Q: What does MACE-MPA-0 (machine-learned potential) give for In2Al4Sb3As3 (Cm)?
A: The bulk elastic modulus is 54 GPa.

Q: What does DFT-PBE give for AlTlMg2 (F-43m) (remark: doubtful)?
A: The mean Fermi velocity ⟨v_F⟩ is 9.066 10⁵ m/s.

Q: What does DFT (LDA) give for GeZr3O8 (Pmm2) (remark: doubtful)?
A: The directionally averaged hole effective mass (harmonic mean) is 1.918 m0.

When unstrained Cr2NiO4 (spinel, Fd-3m) is measured, the saturation moment per atom is 0.043 μB.
Q: What does DFT-PBEsol give for cubic Cr2NiO4 (+1.5% biaxial strain in the (001) plane)?
A: The magnetic moment per atom is 0.57 μB per atom.

Task: estimate the PBE+U result for AlNi2O4 (Fd-3m).
Answer: magnetic moment per atom 0.43 μB per atom

Q: What does DFT-PBEsol give for AgCu2Al3 (Fmm2) (-0.8% biaxial strain in the (001) plane)?
A: The density of states N(E) averaged over approximately E_F ± 0.2 eV is 0.294 states/eV per atom, the E_strained − E_unstrained is 1.195 meV/atom and the mean biaxial stress (tension positive) is -1.646 GPa.

Q: What does DFT (LDA) give for Cu5Sn2Te7 (C2) (-3% uniaxial strain along [001], other dimensions held)?
A: The density of states N(E) averaged over approximately E_F ± 0.4 eV is 0.257 states/eV per atom.

Task: estimate the DFT-PBEsol result for ZrSi2O (Cmmm).
Answer: calculated VBM–CBM gap 0.00 eV

Task: estimate the DFT-PBE result for TaTiBa2O6 (P4/mmm) (-0.75% biaxial strain in the (001) plane).
Answer: calculated VBM–CBM gap 0.00 eV

Task: estimate the optB88-vdW result for BaScO2I (Cmcm).
Answer: calculated direct gap E_g,dir 2.945 eV

Q: What does PET-MAD-S 1.6+D3(BJ) (machine-learned potential) give for LaScSi2O7 (C2)?
A: The average volume per atom is 12.6 Å^3/atom.

As measured, Cd (P63/mmc) has a volume of 21.59 Å³/atom (diffraction).
Task: estimate the PET-OMat-S (machine-learned potential) result for hcp Cd (P63/mmc).
Answer: average volume per atom 22.7 Å^3/atom

Task: estimate the PBE0 result for ordered Ta0.5Nb0.5P (Pc) (-1% biaxial strain in the (001) plane).
Answer: calculated VBM–CBM gap 0.00 eV

Q: What does DFT (r2SCAN) give for Ti2ZrSr3O9 (P4/mmm) (remark: doubtful)?
A: The directionally averaged hole effective mass (harmonic mean) is 1.293 m0.

Q: What does PBE+D3(BJ) give for CdZnTeSe (R3m) (+1.2% shear strain between [1-100] and [0001])?
A: The calculated VBM–CBM gap is 0.76 eV.

Q: What does DFT-PBE give for ordered Si0.375Ge0.625 (P-43m) (remark: without LO-TO splitting)?
A: The highest optical phonon frequency at Γ is 393 cm-1.

Task: estimate the PBE+D3(BJ) result for In3P2Sb (P3m1).
Answer: E_form -0.11 eV atom⁻¹

Q: What does DFT (r2SCAN) give for PtNiSi2 (Pmc21) (-1.5% biaxial strain in the (001) plane)?
A: The density of states at the Fermi energy is 0.212 states/eV per atom, the E_strained − E_unstrained is 6.292 meV/atom and the mean biaxial stress (tension positive) is -5.045 GPa.

Q: What does MACE-MPA-0 (machine-learned potential) give for LaN3O6 (R3m) (-1.2% biaxial strain in the (0001) plane) (remark: doubtful: it relaxed to a cell whose proportions differ from the given one's by over 8%)?
A: The average volume per atom is 13.9 Å^3/atom.

Q: What does DFT (LDA) give for CrHf2N3 (C2/m) (C2/m order)?
A: The density of states N(E) averaged over approximately E_F ± 0.4 eV is 0.373 states/eV per atom, the electron spin polarization in an energy window around E_F is -32.08 % and the maximum atom-resolved spin moment is 1.299 Bohr magnetons.

Task: estimate the DFT-PBEsol result for TiNbSn2O6 (I4mm) (-1.5% biaxial strain in the (001) plane).
Answer: average volume per atom 12.9 Å^3/atom

Q: What does DFT-PBE give for an atomically thin sheet of Pb3SO6?
A: The calculated direct gap E_g,dir is 2.876 eV.

Task: estimate the hybrid DFT (HSE06) result for a sheet of MoTe2.
Answer: calculated VBM–CBM gap 1.53 eV

In experiments on Li3P (hexagonal Na3As-type, P63/mmc), the bulk modulus is 30 GPa (powder, 300 K, XRD pressure-volume data).
Q: What does DFT-PBEsol give for Li3P (Fm-3m)?
A: The bulk elastic modulus is 46 GPa.